With GGA-PBE, we obtain for Sn$_2$Cd$_3$Se$_4$Te in I4mm, No. 107 a density of electronic states g(E) within roughly 0.2 eV on either side of the Fermi level of 0.121 states/eV per atom.

Calculations on Ti in Im-3m (at 5 GPa) with WC yield a density of electronic states g(E) within roughly 0.2 eV on either side of the Fermi level of 2.161 states/eV per atom and an average Fermi velocity of 3.110 10⁵ m/s.

Calculations on Fe$_4$Pd in I4/mmm, No. 139 (with the lattice vectors of Fe$_4$Ni) with revPBE yield a density of electronic states g(E) within roughly 0.2 eV on either side of the Fermi level of 0.792 states/eV per atom, a spin polarisation in the vicinity of the Fermi level of -34.91 % and a max. atomic spin moment m$_s$ of 2.601 μB.

With GGA-PBE, we obtain for potarite (PdHg) in P4/mmm a density of electronic states g(E) within roughly 0.2 eV on either side of the Fermi level of 0.291 states/eV per atom, an average Fermi velocity of 9.429 10⁵ m/s, a shear modulus (VRH average) of 30.05 GPa, a VRH Young's modulus of 82.94 GPa, a c$_{11}$ of 148.7 GPa and a c$_{12}$ of 88.16 GPa.

With AM05, we obtain for fcc Ru a density of electronic states g(E) within roughly 0.2 eV on either side of the Fermi level of 1.042 states/eV per atom, an average Fermi velocity of 6.963 10⁵ m/s, a shear modulus (VRH average) of 202.7 GPa, a VRH Young's modulus of 509.0 GPa, a c$_{11}$ of 521.4 GPa and a c$_{12}$ of 259.1 GPa. In the lab, Ru (P63/mmc) shows a shear modulus of 172 GPa. In the lab, Ru (hcp, P63/mmc) shows a Young's modulus of 414 GPa (293 K, static).

With GGA-PBE, we obtain for ordered Mg$_{0.25}$Zn$_{0.75}$S in Pm$\bar{3}$m, No. 221 (remark: doubtful) a density of electronic states g(E) within roughly 0.2 eV on either side of the Fermi level of 0.073 states/eV per atom.

Calculations on ordered CdS$_{0.5}$Te$_{0.5}$ in P4/mmm, No. 123 with GGA-PBE yield a density of electronic states g(E) within roughly 0.2 eV on either side of the Fermi level of 0.220 states/eV per atom and an average Fermi velocity of 4.985 10⁵ m/s.

With GGA-PBEsol, we obtain for PtCo$_3$Si$_4$ in R3, No. 146 a density of electronic states g(E) within roughly 0.2 eV on either side of the Fermi level of 0.427 states/eV per atom.

With GGA-PBE, we obtain for Sn3Si7 in R3m (-2% biaxial strain in the (0001) plane) (remark: doubtful) a density of electronic states g(E) within roughly 0.2 eV on either side of the Fermi level of 0.075 states/eV per atom.

Calculations on Au$_2$AgSn in C2/m, No. 12 (pressurized to 0.5 GPa) with PW91 yield a density of electronic states g(E) within roughly 0.2 eV on either side of the Fermi level of 0.272 states/eV per atom and an average Fermi velocity of 10.47 10⁵ m/s.

With rSCAN, we obtain for ordered Sn$_{0.5}$Ge$_{0.5}$ in Imm2, No. 44 a density of electronic states g(E) within roughly 0.2 eV on either side of the Fermi level of 0.058 states/eV per atom.

With GGA-PBEsol, we obtain for ordered ScAl$_{0.5}$Ga$_{0.5}$As$_2$ in P4/mmm, No. 123 a density of electronic states g(E) within roughly 0.2 eV on either side of the Fermi level of 0.346 states/eV per atom.

Calculations on L12 Pd$_3$Fe with r²SCAN yield a density of electronic states g(E) within roughly 0.2 eV on either side of the Fermi level of 0.596 states/eV per atom, a spin polarisation in the vicinity of the Fermi level of -52.47 %, a shear modulus (VRH average) of 74.55 GPa, a VRH Young's modulus of 197.7 GPa, a c$_{11}$ of 252.9 GPa and a c$_{12}$ of 157.4 GPa. As measured, it has a C11 of 206 GPa (L12 ordered (Cu3Au type), 80 K).

Calculations on Sn$_2$GeC in P$\bar{4}$m2, No. 115 (-1% isotropic strain within the (001) plane) with GGA-PBE (remark: doubtful) yield a density of electronic states g(E) within roughly 0.2 eV on either side of the Fermi level of 0.225 states/eV per atom.

With PBE+D3(BJ), we obtain for WMoP2Cl2 in P-6m2 (at 1.5 GPa) a density of electronic states g(E) within roughly 0.2 eV on either side of the Fermi level of 0.666 states/eV per atom.

With r²SCAN, we obtain for body-centered cubic Ta a density of electronic states g(E) within roughly 0.2 eV on either side of the Fermi level of 1.251 states/eV per atom and an average Fermi velocity of 6.190 10⁵ m/s.

Calculations on CdSiN$_2$ in P$\bar{6}$m2, No. 187 (with the lattice vectors of ZnSiN$_2$) with GGA-PBEsol yield a density of electronic states g(E) within roughly 0.2 eV on either side of the Fermi level of 0.421 states/eV per atom and an average Fermi velocity of 4.117 10⁵ m/s.

Calculations on Ni2In-type MnNiGe (-1% isotropic strain within the (0001) plane) with GGA-PBE yield a density of electronic states g(E) within roughly 0.2 eV on either side of the Fermi level of 0.689 states/eV per atom, a spin polarisation in the vicinity of the Fermi level of -14.49 %, a max. atomic spin moment m$_s$ of 2.806 μB, a strain energy E$_s$ of 2.706 meV atom⁻¹ and an average in-plane stress (tensile positive) of -3.291 GPa.

With r²SCAN, we obtain for Ti2WMoSi4 in Pmm2 (-1.5% biaxial strain in the (001) plane) a density of electronic states g(E) within roughly 0.2 eV on either side of the Fermi level of 0.394 states/eV per atom.

With GGA-PBE, we obtain for Co$_3$Fe in Pm$\bar{3}$m, No. 221 a density of electronic states g(E) within roughly 0.2 eV on either side of the Fermi level of 1.054 states/eV per atom, a spin polarisation in the vicinity of the Fermi level of -54.43 % and a max. atomic spin moment m$_s$ of 2.541 μB.

With GGA-PBEsol, we obtain for Ti$_6$GaPb in P$\bar{6}$m2, No. 187 (uniaxial strain ε = +2% along [11$\bar{2}$0]) (remark: doubtful) a density of electronic states g(E) within roughly 0.2 eV on either side of the Fermi level of 0.933 states/eV per atom.

Calculations on a sheet of TiCl2 with r²SCAN yield a density of electronic states g(E) within roughly 0.2 eV on either side of the Fermi level of 0.739 states/eV per atom and an average in-plane Young's modulus Y$_{2D}$ of 45.12 N/m.

With r²SCAN, we obtain for tetragonal WSi$_2$ in I4/mmm, No. 139 a density of electronic states g(E) within roughly 0.2 eV on either side of the Fermi level of 0.068 states/eV per atom.

Calculations on TaHfCN in R3m, No. 160 with GGA-PBE yield a density of electronic states g(E) within roughly 0.2 eV on either side of the Fermi level of 0.293 states/eV per atom and an average Fermi velocity of 7.766 10⁵ m/s.

Calculations on Si3Ge2Sn in P3m1 (+2.4% biaxial strain in the (10-10) plane, other dimensions held) with GGA-PBEsol yield a density of electronic states g(E) within roughly 0.2 eV on either side of the Fermi level of 0.096 states/eV per atom, a strain energy E$_s$ of 13.26 meV atom⁻¹ and an average in-plane stress (tensile positive) of 3.740 GPa.

With LAK, we obtain for ZrSnSe$_4$ in P$\bar{4}$m2, No. 115 a density of electronic states g(E) within roughly 0.2 eV on either side of the Fermi level of 0.129 states/eV per atom.

With RPBE, we obtain for Zr$_6$NiTe$_2$ in P$\bar{6}$2m, No. 189 (ε$_{biax}$ = +3.6% in the (0001) plane, all other strains zero) a density of electronic states g(E) within roughly 0.2 eV on either side of the Fermi level of 0.739 states/eV per atom, a strain energy E$_s$ of 41.31 meV atom⁻¹ and an average in-plane stress (tensile positive) of 7.660 GPa.

With GGA-PBEsol, we obtain for PtBi in P6$_3$/mmc, No. 194 (with the lattice vectors of MnBi) a density of electronic states g(E) within roughly 0.2 eV on either side of the Fermi level of 0.444 states/eV per atom and an average Fermi velocity of 8.934 10⁵ m/s.

With GGA-PBE, we obtain for LaZn in Pm$\bar{3}$m, No. 221 a density of electronic states g(E) within roughly 0.2 eV on either side of the Fermi level of 0.970 states/eV per atom and an average Fermi velocity of 4.448 10⁵ m/s.

With DFT-LDA, we obtain for rocksalt ZrN a density of electronic states g(E) within roughly 0.2 eV on either side of the Fermi level of 0.321 states/eV per atom, an average Fermi velocity of 10.51 10⁵ m/s, a shear modulus (VRH average) of 168.3 GPa, a VRH Young's modulus of 421.5 GPa, a c$_{11}$ of 623.2 GPa and a c$_{12}$ of 113.9 GPa. In the lab, it shows a shear modulus of 153 GPa (rock salt, average shear modulus), a Young's modulus of 510 GPa (fcc), a C11 of 471 GPa (295 K, neutron scattering) and a C12 of 88 GPa (295 K, neutron scattering).

With LAK, we obtain for TaRuCo$_2$ in P4/mmm, No. 123 (+1.5% [001]/[110] shear strain) a density of electronic states g(E) within roughly 0.2 eV on either side of the Fermi level of 0.844 states/eV per atom, an average Fermi velocity of 3.372 10⁵ m/s, a strain energy E$_s$ of 1.594 meV atom⁻¹ and a τ$_{shear}$ of 2.601 GPa.

With GGA-PBE, we obtain for La$_2$Y$_2$Si$_3$ in P$\bar{6}$m2, No. 187 (pressurized to 1.5 GPa) a density of electronic states g(E) within roughly 0.2 eV on either side of the Fermi level of 1.026 states/eV per atom.